First-principles data

DFT-HSE06 predicts that LaGaSe2 [Pm] has a theoretical direct gap Eg^dir of 1.72 eV.

DFT-r2SCAN gives CoMoC2O4N2H8 [P21/c] a mean atomic volume of 10 Å3/atom. Experimentally, it has a volume of 9.64 Å³/atom (293 K, diffraction).

r²SCAN+U+rVV10 gives SmVO3 [Pnma] a mean atomic volume of 12 Å3/atom. Experiment gives SmVO3 (Pm-3m) a volume of 11.77 Å³/atom (diffraction).

DFT-r2SCAN gives Zr2Ni3Ga5 [Cmc21] a minimum site-exchange energy of two unlike atoms of 0.94 eV.

DFT-r2SCAN predicts that the Er3CuGe3(20-1) surface [C2/m] has a work function Φ of 2.9 eV.

r²SCAN+rVV10 predicts that Li6PbBi [P4/mmm] has a bulk elastic modulus of 29 GPa.

DFT-r2SCAN gives Pb in dilute solid solution in ordered TiGe1.5Si0.5 [Pmma] a solution energy of Pb of 1.72 eV, an enthalpy of solution of Pb at saturation of 1.72 eV and a change in supercell volume due to one Pb atom of 14.4 Å3.

DFT-r2SCAN gives Sr23PtNb4O32 [Pm] a largest atomic magnetic moment of 0.42 μ_B and a magnetic polarization J of 0.02 T.

DFT-r2SCAN predicts that the Mg2PtGe(0001) surface [P63/mmc] has a work function Φ of 2.2 eV.

optB86b-vdW gives ScAsTe [Pnma] a ΔEf of -1.0 eV atom⁻¹.

the study of doping limits (r²SCAN+rVV10, against HSE06's band edges) predicts that ordered Mg0.5Hg0.25Cd0.25Se [P-4m2] has a p-type doping limit above the VBM of 0.08 eV and an n-type Fermi-level limit below EC of -0.24 eV.

DFT-r2SCAN predicts that Y2Al3 [Fdd2] has a mean formation energy of a set of vacancies of 1.57 eV.

DFT-HSE06 gives NaSbBr4 [P2/c] a theoretical direct gap Eg^dir of 3.48 eV and a theoretical E_gap with SO coupling of 3.20 eV.

r²SCAN+rVV10 gives Li2Pb2S3 [P-3m1] a net magnetic moment μ of 0.0 μB per atom.

DFT-r2SCAN predicts that L12 Sc3In has a net magnetic moment μ of 0.5 μB per atom. Measurements on Sc3In (hexagonal, P63/mmc) find a saturation moment per atom of 0.045 μB.

DFT-HSE06 gives AgGePS [Pca21] a theoretical direct gap Eg^dir of 1.73 eV and a theoretical E_gap with SO coupling of 1.72 eV.